formula & symmetry & case & experimental value & functional & calculated energy gap [eV] \\
\hline
Ti2LaKO6 & Amm2 & - & - & GGA-PBE & 1.9 \\
ZnSiN2 & P3m1 & +2% strain applied along the [0001] axis & - & DFT-LDA & 1.0 \\
MgSiN2 & R3m & +1.5% isotropic strain within the (0001) plane & unstrained MgSiN2 (wurtzite-type superstructure, orthorhombic, Pna21): band gap = 5.6 eV (powder, X-ray absorption and emission spectroscopy) & HSE06@PBE & 2.7 \\
VTiW2S8 & Cmm2 & - & - & DFT-LDA & 0.0 \\